When alpha-VIr [Cmmm] (-0.5% uniaxial strain along [100]) is calculated with DFT-PBEsol, the wavenumber of the lowest-lying optical phonon at the Brillouin zone centre (negative if imaginary) is 122.2 cm⁻¹.

When TiNbB4 [No. 51] (2 + 2 superlattice) is calculated with DFT-HSE06, the DOS near E_F (about ±0.4 eV) is 0.221 states/eV per atom.

We ran r2SCAN+D3(BJ) on 1T-TaS2 [No. 164] and found that its cell parameter a is 3.363 Å, its c is 5.925 Å, its volumetric mass density is 7.013 g cm⁻³, its mean nearest-neighbour distance is 2.464 Å, its shortest S nearest-neighbour distance is 2.464 Å and its longest center-to-vertex distance in the S coordination polyhedron is 2.464 Å. Measurements on it find a = 3.367, c = 5.902 Å (powder XRD) and a density of 7.1 g/cm³ (1s, pycnometry).

We ran DFT-r2SCAN on Ni2AuSn2 [No. 156] and found that its cell volume per atom is 16.9 Å³/atom.

When Ca2AlNbO6 [I4/m] (on the lattice of Sr2AlNbO6) is calculated with DD-r2SCANH+SOC, the calculated minimum direct energy gap is 5.726 eV.

We ran DFT-HSE06 on Pd3Au [I4/mmm] (at 4 GPa) and found that its cell volume per atom is 15.2 Å³/atom.

We ran PBEsol+DMFT on CaVZnF6 [No. 149] (+3.6% biaxial strain in the (0001) plane) and found that its largest local d moment surviving at long times in the paramagnet is 2.991 μ_B and its largest instantaneous d-shell magnetic moment is 3.018 μ_B.

When Mg2Ta2Ti [No. 139] is calculated with WC, the DOS near E_F (about ±0.2 eV) is 0.937 states/eV per atom.

When PdZrF6 [No. 148] is calculated with EV93, the DOS near E_F (about ±0.2 eV) is 0.898 states/eV per atom.

We ran DFT-r2SCAN on Ta3NbAs4O4 [P1] (remark: without LO-TO splitting) and found that its highest-frequency Γ mode without LO–TO splitting is 648 cm⁻¹.

When Ag2ZnSn [No. 65] is calculated with DFT-HSE06 (remark: doubtful: it relaxed to a cell whose proportions differ from the given one's by over 8%), the cell volume per atom is 19.2 Å³/atom.

We ran DFT-r2SCAN on chalcopyrite AgInS2 [No. 122] and found that its enthalpy of formation is -0.60 eV/atom.

When hexagonal GaP is calculated with DFT-r2SCAN, the isotropic average of the lattice thermal conductivity tensor at 300 K is 115.4 W m⁻¹ K⁻¹, the basal-plane (⊥ c) lattice thermal conductivity at T = 300 K is 117.5 W m⁻¹ K⁻¹, the c-axis phonon thermal conductivity κ_ph at T = 300 K is 111.2 W m⁻¹ K⁻¹ and the lattice thermal conductivity (κ_xx + κ_yy + κ_zz)/3 at 300 K with one isotope per element is 127.5 W m⁻¹ K⁻¹. Experiment gives GaP (F-43m) a thermal conductivity of 100 W/(m K) (300 K) and a thermal conductivity of 110 W/(m K) (298 K, undoped). Experiment gives GaP (zincblende, F-43m) a thermal conductivity of 110 W/(m K) (298 K).

When AgCrO2 [No. 63] is calculated with DFT-HSE06, the enthalpy of formation is -1.57 eV/atom.

We ran DFT-r2SCAN on GaAl2N3 [No. 186] (+0.5% biaxial strain in the (0001) plane) and found that its calculated band-gap energy is 3.73 eV. In experiments on GaAl2N3 (alloy, P63mc), the band gap is 4.87 eV (film, optical transmittance and reflectance).

We ran r2SCAN+D3(BJ) on MgZnPb2Br8 [No. 12] (-1.5% uniaxial strain along [010]) and found that its wavenumber of the lowest-lying optical phonon at the Brillouin zone centre (negative if imaginary) is 29.73 cm⁻¹.

When SrRh2As2 [No. 139] (+3.6% uniaxial strain along [001]) is calculated with DFT-HSE06, the DOS near E_F (about ±0.2 eV) is 0.354 states/eV per atom, the ΔE vs. the undeformed cell is 5.789 meV atom⁻¹ and the stress along the uniaxial loading direction (positive for tension) is 2.626 GPa.

When Bi3AlSe6 [No. 160] is calculated with DFT (LDA), the enthalpy of formation is -0.44 eV/atom.

When K4Na2AsSb [P-6m2] is calculated with DFT-HSE06, the calculated minimum direct energy gap is 0.749 eV.

When NaLi2YP2 [P-3m1] is calculated with DFT-r2SCAN, the cell volume per atom is 17.5 Å³/atom.

When LiRhS2 [R-3m] is calculated with PET-MAD-S 1.6 (machine-learned potential), the G_VRH is 34.01 GPa, the VRH-averaged elastic modulus E is 87.92 GPa, the C11 is 157.8 GPa, the C12 is 61.03 GPa, the C13 is 47.27 GPa and the C33 is 69.78 GPa.

We ran DFT-r2SCAN on Sr3LaO4 [No. 12] and found that its DOS near E_F (about ±0.4 eV) is 0.223 states/eV per atom and its highest Gamma-point phonon wavenumber of the calculated cell is 378.0 cm⁻¹.

We ran DSH on ZrPtSn [No. 216] (-3% uniaxial strain along [001]) and found that its calculated band-gap energy is 0.91 eV.

When GaAsO4 [C2221] is calculated with DFT-r2SCAN, the cell volume per atom is 14.8 Å³/atom. When GaAsO4 (P3121) is measured, the volume is 13.63 Å³/atom (293 K, diffraction).

We ran DFT-PBEsol on CdZn7S5Se3 [No. 156] (remark: doubtful) and found that its mean high-frequency relative permittivity is 6.617 and its n_∞ (orientational average) is 2.572.

We ran rSCAN on Au3Zn [P-6m2] and found that its calculated band-gap energy is 0.00 eV.

We ran DFT-r2SCAN on In2Ga4AlN7 [No. 44] (remark: doubtful) and found that its low-frequency dielectric constant is 10.9.

When Cs2MoCl5 [No. 123] is calculated with HISS (remark: not the ground state), the cell volume per atom is 35.2 Å³/atom.

We ran r2SCAN+rVV10 on In3Al2P3Sb2 [R3m] (remark: doubtful: it includes the strain energy of another functional's geometry) and found that its enthalpy of formation is -0.29 eV/atom.

We ran vdW-DF-cx on Al3GaN2P2 [No. 35] (remark: doubtful: it includes the strain energy of another functional's geometry) and found that its enthalpy of formation is -0.73 eV/atom.

We ran PET-OMAD-S (machine-learned potential) on InAl5As3P3 [No. 156] and found that its cell volume per atom is 22.4 Å³/atom.

We ran PET-OMAD-S (machine-learned potential) on Hg4CdSeTe4 [No. 160] and found that its wavenumber of the lowest-lying optical phonon at the Brillouin zone centre (negative if imaginary) is 14.10 cm⁻¹.